Calculated properties

| Crystal | Space group | System | Functional | Remark | Result | measured |
|---|---|---|---|---|---|---|
| ScTi3N4 | Pm-3m | - | DFT-LDA | - | ΔE_f -2.21 eV atom⁻¹ | - |
| (100) molybdenum diphosphide surface | No. 12 | 14.9 Å thick layer | DFT (PBE) | - | mean NN distance 2.411 Å; extent of the slab's atomic coordinates along the surface normal 13.09 Å; minimum interatomic distance 2.223 Å | - |
| α-titanium | No. 194 | - | WC | - | electronic density of states near the Fermi level (within about 0.2 eV) 1.099 states/eV per atom; average Fermi velocity 2.695 10⁵ m/s | - |
| In2GaAl3N6 | P3m1 | Ge substituting for Al (site 2 of 3), 1 in 9 | DFT (PBE) | - | substitution energy E_sub 3.30 eV | - |
| (100) Mg2Sn3O8 surface | No. 12 | 4.9 Å thick layer | PET-OMAD-S+D3(BJ) (machine-learned potential) | - | surface energy γ 0.91 J/m^2 | - |
| (10-10) BaTaS3 surface | No. 194 | 11.8 Å thick layer | DFT (PBEsol) | doubtful | electronic density of states near the Fermi level (within about 0.2 eV) 0.296 states/eV per atom | - |
| (100) In5As4Sb surface | No. 119 | 8.8 Å thick layer | r2SCAN meta-GGA | doubtful: it includes the strain energy of another functional's geometry | surface energy γ 0.52 J/m^2 | - |
| RbLaO2 | R-3m | (11-20) surface, 5.6 Å film | CHGNet 0.3.0 (machine-learned potential) | - | surface energy γ 0.64 J/m^2 | - |
| NiGa2S4 | - | neutral S vacancy (4-fold site) in a sheet, 28-atom cell, from the pure elements | SevenNet-0+D3(BJ) (machine-learned potential) | - | defect formation energy 1.00 eV | - |
| Al3GaAs4 | No. 215 | - | DFT (PBEsol) | - | aggregate shear-wave velocity V_S 3.135 km s⁻¹; Debye temperature from elastic wave velocities 365.6 K | - |
| InGaTe2 | No. 166 | - | DFT (PBEsol) | - | ΔE_f -0.26 eV atom⁻¹ | - |
| zirconium carbosulfide MAX phase | - | N-on-C substitution, 1-in-8 replacement | DFT-LDA | doubtful: it includes the strain energy of another functional's geometry | substitution energy E_sub -2.08 eV | - |
| Sc2GaAl3N6 | No. 8 | neutral N-site vacancy (next to 1 Al, 1 Ga and 2 Sc), periodic cell with 36 atoms | r2SCAN meta-GGA | - | calculated largest gap near E_F 1.395 eV; calculated highest occupied to lowest unoccupied eigenvalue gap 0.505 eV | - |
| GaAl4As3Sb2 | No. 160 | - | PET-OMat-S (machine-learned potential) | - | bulk elastic modulus 56 GPa | - |
| PbSnO2 | No. 74 | nanosheet, 1 monolayer | DFT-LDA | - | EA 2.44 eV | - |
| NbVCO | No. 160 | - | DFT (PBEsol) | - | ΔE_f -1.27 eV atom⁻¹ | - |
| CaMgO4 | No. 14 | - | DFT (PBEsol) | - | lattice constant a 5.111 Å; b 5.013 Å; lattice parameter c 5.168 Å | - |
| boron nitride | No. 187 | nanosheet, number of layers: 3 | DFT-LDA | - | calculated lowest direct band-gap energy E_dir 4.435 eV | BN (hexagonal (layered), P63/mmc): smallest direct gap 6.42 eV (film, 300 K, photocurrent excitation spectroscopy) |
| (100) SrCa2F6 surface | No. 139 | 3.9 Å thick layer | DFT (PBEsol) | - | ionization energy 7.22 eV | - |
| Ga4As3Sb | No. 8 | - | SevenNet-l3i5 (machine-learned potential) | - | cell volume per atom 25.2 Å^3/atom | - |
| (010) PtCu3 surface | No. 12 | 8.1 Å thick layer | DFT (PBEsol) | - | WF 4.71 eV | - |
| Sr2HfSnO6 | No. 83 | - | PBE0@PBE | - | calculated energy band gap 6.10 eV | - |
| AlBN2 | No. 160 | neutral B on the Al site, 28-atom simulation cell, with respect to the elemental phases | PET-OMat-S (machine-learned potential) | - | defect formation energy 0.09 eV | - |
| (101) CsMn2P2 surface | No. 139 | 3.7 Å thick layer | DFT-LDA | doubtful | electronic density of states near the Fermi level (within about 0.2 eV) 0.574 states/eV per atom; degree of spin polarisation around E_F -31.52 % | - |